First-principles data

## chalcostibite CuSbS2 (space group Pnma, No. 62), (001)-plane biaxial strain: -1.5%
r2SCAN meta-GGA results
lowest zone-center optical phonon frequency (negative if imaginary): 34.66 cm^-1
directionally averaged lattice thermal conductivity κL at 300 K: 3.393 W/m·K
mean κ_lat of the monoisotopic crystal at T = 300 K: 3.404 W/m·K
experiment: unstrained CuSbS2 (Pnma): thermal conductivity 1.5 W/(m K) (300 K)

## PbGe9 (space group Cm, No. 8)
DFT (PBEsol) results
lowest zone-center optical phonon frequency (negative if imaginary): 35.37 cm^-1

## Al6P2As3Sb (space group Pmm2, No. 25)
DFT (PBEsol) results
computed lowest direct bandgap: 0.561 eV

## SrNi2Si2N (space group I4/mmm, No. 139)
DFT (PBEsol) results
average volume per atom: 14 Å³/atom

## Cs2HgFBr3 (space group Immm, No. 71)
r2SCAN meta-GGA results
electron effective mass m*: 0.53 mₑ

## ordered Sc0.25Ga0.25Al0.5N (space group Pmm2, No. 25), (001) plane strained biaxially by +2%, remaining dimensions unchanged
WC results
computed lowest direct bandgap: 2.613 eV

## Ca4GeAs (space group P4/mmm, No. 123)
r2SCAN meta-GGA results
phonon contribution to the basal-plane electrical resistivity at 300 K: 64.60 uOhm cm
phonon-limited resistivity along the c axis at 300 K: 57.09 uOhm cm
electron-phonon coupling strength λ: 0.340
average distance an electron travels between collisions at 300 K: 5.307 nm

## Ba2AuCuP2 (space group P-6m2, No. 187)
PET-OMat-S (machine-learned potential) results
remark: without LO-TO splitting
maximum zone-center phonon frequency (no LO-TO splitting): 201 cm^-1